[r²SCAN] As₂CuZr in P4/nmm: volume per atom = 17 Å^3/atom
[PET-MAD, on structures that it relaxed and DFT didn't] AuTiW₂ in P4/nmm, (001)-oriented surface (remark: on (001), next to Au and Ti): activation energy for dissociative chemisorption of H₂(g) (ML potential energies and geometries) = 0.46 eV, MLIP activation barrier E_a for dissociation of adsorbed H₂ at MLIP-optimized geometries = 0.52 eV, transition-state energy for H₂ dissociation (MLIP energies and geometries) = 0.46 eV
[HSE06] SiC in P6cc: calculated E_g^dir = 3.78 eV, ρ = 2.62 g/cm^3, energy relative to competing phases = 259 meV atom⁻¹; vs measured: SiC (3C, F-43m): smallest direct gap 6.0 eV (298 K); SiC (phase not stated): density 3.18 g/cm³ (fibre)
[the study of doping limits (r2SCAN+rVV10, against HSE06's band edges)] Bi₂OSr₄ in I4mm: p-type pinning level E_pin − E_VBM = -0.55 eV, E_C − E_F at the n-type doping limit = -0.59 eV
[r2SCAN+D4] GeSb₂Te in R3m: volume per atom = 30 Å^3/atom
[rev-vdW-DF2] AsMgTl in R3̄m: enthalpy of formation = -0.4 eV/atom
[the study of a defect (r2SCAN+rVV10, against HSE06's band edges, with one trapped carrier's self-interaction removed)] AlCdLiMg₂S₅ in C2, Ag dopant on a Cd site: mid-gap defect formation energy in the most favourable chemical-potential limit = 0.38 eV
[r²SCAN] Nb3Mo3Tc in Pnma: enthalpy of formation = -0.2 eV/atom
[r²SCAN] In₂₂MgS₄₈Sc₈Tc in P1, (111)-oriented surface: E_surf = 0.3 J m⁻²
[RPBE] Ni30OsSi9 in I4/m, (211) surface: non-dissociative N₂ adsorption energy with the RPBE functional = -0.54 eV
[HSE06] PbHfO₃ (lead hafnium oxide) in R3c: calculated E_g^dir = 4.07 eV, calculated fundamental gap including spin–orbit effects = 3.78 eV; vs measured: PbHfO3 (perovskite, Pbam): band gap 3.4 eV (optical measurement)
[HSEsol] Ag₂₄BiO₃₂P₇ in I23: ρ = 6.75 g/cm^3, energy relative to competing phases = 32 meV atom⁻¹
[r2SCAN+rVV10] W(N₃)₆ (tungsten hexaazide) in P3̄, (022̄1)-oriented surface (remark: perhaps lowered by a distortion): E_surf = 0.1 J m⁻²
[r²SCAN] FeMn₂Rh₄Sb in I4₁/amd, (101)-oriented surface: E_surf = 1.8 J m⁻²
[r²SCAN] O₈Ti₃Zr in C222, (101)-oriented surface: E_surf = 0.8 J m⁻²
[B3LYP] FIrO₁₅Pt₇ in Pm: ρ = 11.27 g/cm^3, energy relative to competing phases = 52 meV atom⁻¹
[r²SCAN] HfO₆W₂ in Pnma: shear modulus = 87 GPa, Young's modulus E = 228 GPa
[r²SCAN] C₈Hf₁₃P₃S₃ in P3m1: net magnetization = 0.0 Bohr magnetons per atom
[HSE06] F₃H₄NZn in P4̄m2: net magnetization = 0.0 Bohr magnetons per atom
[r²SCAN] GaInPt₂ in P2₁/m: ρ = 13.04 g/cm^3, energy relative to competing phases = -16 meV atom⁻¹, cohesive energy per atom = 4.83 eV/atom, electronic DOS g(E_F) = 0.24 per eV per atom
[r²SCAN] Ac₃S₂Si in Pmma, (100)-oriented surface: WF = 2.5 eV
[r²SCAN] CsHf₆N₁₀RbSc₂ in Pm: bulk modulus B = 166 GPa
[HSE06] Al₂BeN₄Si in Pc: calculated E_g^dir = 6.55 eV, ρ = 3.28 g/cm^3, energy relative to competing phases = 19 meV atom⁻¹
[r²SCAN] In₂MgN₂ in R3̄m: volume per atom = 15 Å^3/atom
[r²SCAN] AgBa₃₂F₁₆O₄₈Y₁₅ in Cm: net magnetization = 0.0 Bohr magnetons per atom
[r²SCAN] PtCu in P-6m2, (10-10) surface: E_surf = 1.8 J m⁻²
[r2SCAN+U] Fe₃O₂₄Se₆Zn₂ in P1̄: enthalpy of formation = -1.0 eV/atom
[r2SCAN+rVV10] In(OH)2F in Pmn21, (010) surface: VBM depth below vacuum (semi-local functional) = 7.39 eV, depth of the conduction band minimum below the vacuum level in semilocal DFT = 3.66 eV
[G0W0@r2SCAN (with r2SCAN's spin-orbit coupling added)] IrSeSi in P2₁/c: calculated lowest direct G₀W₀ quasiparticle gap including SOC = 1.69 eV, calculated minimum direct gap minus fundamental gap from G0W0 with spin-orbit coupling = 0.14 eV
[r²SCAN] AgCr₈Ir₄Mg₂Pd₉ in P4/mmm: enthalpy of formation = -0.3 eV/atom
[r2SCAN+rVV10] K2PbSnBr2Cl4 in P1: volume per atom = 32 Å^3/atom
[r²SCAN] C₄Ta₃Ti in Pm3̄m: enthalpy of formation = -0.8 eV/atom